Calculated properties

Task: estimate the GW (G₀W₀@r2SCAN) result for SrLa3MgAlO8 (Amm2).
Answer: computed direct gap E_g^dir 4.87 eV, computed E_g^SOC 4.75 eV and computed lowest direct bandgap including spin-orbit interaction 4.87 eV

Task: estimate the GW (G₀W₀@r2SCAN) result for La2O2Te (I4/mmm).
Answer: computed direct gap E_g^dir 3.54 eV, computed E_g^SOC 3.09 eV and computed lowest direct bandgap including spin-orbit interaction 3.28 eV

Task: estimate the HSE result for orthorhombic NaLiCe2S4 (Imma).
Answer: computed direct gap E_g^dir 2.50 eV

Task: estimate the G₀W₀@PBE result for LaCuOSe (P4/nmm) (on the r2SCAN structure).
Answer: computed direct gap E_g^dir 2.73 eV
In the lab, it shows a band gap of 2.8 eV (powder, diffuse reflectance absorption edge).

Task: estimate the HSE result for rhombohedral KTeF6 (R-3m).
Answer: computed direct gap E_g^dir 1.57 eV and computed E_g^SOC 1.56 eV

Task: estimate the GW (G₀W₀@r2SCAN) result for monoclinic SrCuSbOSe2 (P21/m).
Answer: computed direct gap E_g^dir 2.03 eV, computed E_g^SOC 1.88 eV and computed lowest direct bandgap including spin-orbit interaction 1.96 eV

Q: What does GW (G₀W₀@r2SCAN) give for tetragonal Cu2InGaS4 (I-42m)?
A: The computed direct gap E_g^dir is 1.37 eV, the computed E_g^SOC is 1.35 eV and the computed lowest direct bandgap including spin-orbit interaction is 1.35 eV.

Task: estimate the r²SCAN result for rhombohedral Ra2EuBiO6 (R-3).
Answer: computed direct gap E_g^dir 0.38 eV and computed E_g^SOC 0.37 eV

Task: estimate the HSE result for monoclinic KPbFeOF6 (P21/m).
Answer: computed direct gap E_g^dir 4.14 eV and computed E_g^SOC 4.15 eV

Q: What does GW (G₀W₀@r2SCAN) give for monoclinic La2O(CN2)2 (C2/c)?
A: The computed direct gap E_g^dir is 5.47 eV, the computed E_g^SOC is 5.23 eV and the computed lowest direct bandgap including spin-orbit interaction is 5.47 eV.

Task: estimate the GW (G₀W₀@r2SCAN) result for monoclinic La3BiO3 (C2/m).
Answer: computed direct gap E_g^dir 1.48 eV, computed E_g^SOC 1.18 eV and computed lowest direct bandgap including spin-orbit interaction 1.34 eV

Task: estimate the HSE result for hexagonal AuVS2 (P63/mmc).
Answer: computed direct gap E_g^dir 0.51 eV

Q: What does GW (G₀W₀@r2SCAN) give for LaMg2H7 (P41212)?
A: The computed direct gap E_g^dir is 4.45 eV, the computed E_g^SOC is 4.12 eV and the computed lowest direct bandgap including spin-orbit interaction is 4.44 eV.

Q: What does G₀W₀@HSE06 give for chalcopyrite CuGaSe2 (I-42d) (with r2SCAN cell and atomic positions)?
A: The computed direct gap E_g^dir is 1.70 eV.
Experiment gives it a band gap of 1.6 eV.

Task: estimate the HSE result for monoclinic NaFeVS3 (P21/m).
Answer: computed direct gap E_g^dir 1.65 eV

Task: estimate the HSE result for monoclinic Cs6Cl5 (C2/m).
Answer: computed direct gap E_g^dir 0.90 eV

Task: estimate the GW (G₀W₀@r2SCAN) result for tetragonal ThNCl (P4/nmm).
Answer: computed direct gap E_g^dir 4.30 eV, computed E_g^SOC 3.88 eV and computed lowest direct bandgap including spin-orbit interaction 4.24 eV
As measured, it has a band gap of 3.79 eV (UV-vis diffuse reflectance).

Q: What does G₀W₀@r2SCAN give for cubic Ag2MoO4 (Fd-3m) (with r2SCAN cell and atomic positions)?
A: The computed direct gap E_g^dir is 3.92 eV.
In the lab, it shows an optical gap of 3.38 eV (the highest of five samples, the lowest being 3.30 eV, at an unstated temperature, by diffuse reflectance, on a powder).

Task: estimate the G₀W₀@PBE result for beta-AgI (structure relaxed with r2SCAN+rVV10).
Answer: computed direct gap E_g^dir 2.87 eV
Measurements on AgI (P63mc) find a band gap of 2.8 eV.

Task: estimate the HSE result for double perovskite Ca2CrMoO6.
Answer: computed direct gap E_g^dir 1.35 eV

Q: What does r²SCAN give for monoclinic Tl2InPu3O12 (C2)?
A: The computed direct gap E_g^dir is 1.02 eV and the computed E_g^SOC is 0.80 eV.

Task: estimate the GW (G₀W₀@r2SCAN) result for tetragonal CuInGeSe4 (I-4).
Answer: computed direct gap E_g^dir 1.78 eV, computed E_g^SOC 1.71 eV and computed lowest direct bandgap including spin-orbit interaction 1.71 eV
Experiment gives CuInGeSe4 (tetragonal) a band gap of 1.26 eV.

Task: estimate the G₀W₀@r2SCAN result for Tl3CuNb2Se12 (P21/c) (on the r2SCAN+rVV10 structure).
Answer: computed direct gap E_g^dir 1.73 eV

Task: estimate the GW (G₀W₀@r2SCAN) result for triclinic LaBN2 (P-1).
Answer: computed direct gap E_g^dir 3.54 eV, computed E_g^SOC 3.38 eV and computed lowest direct bandgap including spin-orbit interaction 3.54 eV

Q: What does GW (G₀W₀@HSE06) give for CuMg2InSe4 (Cm)?
A: The computed direct gap E_g^dir is 1.49 eV, the computed E_g^SOC is 1.48 eV and the computed lowest direct bandgap including spin-orbit interaction is 1.48 eV.

Task: estimate the HSE result for Rb6Co3Cl14 (P1).
Answer: computed direct gap E_g^dir 1.59 eV

Q: What does G₀W₀@HSE06 give for orthorhombic BaCrO4 (Pnma) (with r2SCAN cell and atomic positions)?
A: The computed direct gap E_g^dir is 5.38 eV.
As measured, BaCrO4 (Pnma) has a band gap of 2.63 eV.

Task: estimate the GW (G₀W₀@HSE06) result for Ag2CuAsSe4 (I-4).
Answer: computed direct gap E_g^dir 0.62 eV

Q: What does r2SCAN+rVV10 give for monoclinic K3Sc2NpSe6 (C2/m)?
A: The computed direct gap E_g^dir is 0.92 eV.

Q: What does GW (G₀W₀@r2SCAN) give for monoclinic LaCO (C2/m)?
A: The computed direct gap E_g^dir is 5.01 eV, the computed E_g^SOC is 5.01 eV and the computed lowest direct bandgap including spin-orbit interaction is 5.01 eV.

Q: What does HSE give for monoclinic Rb2CeScSe4 (P2/m)?
A: The computed direct gap E_g^dir is 2.55 eV.

Q: What does GW (G₀W₀@HSE06) give for rhombohedral ordered Cd0.8Zn0.2O (R3m)?
A: The computed direct gap E_g^dir is 1.77 eV, the computed E_g^SOC is 1.75 eV and the computed lowest direct bandgap including spin-orbit interaction is 1.75 eV.
Measurements on Cd0.8Zn0.2O (alloy, Fm-3m) find an optical gap of 2.52 eV (film, Optical gap).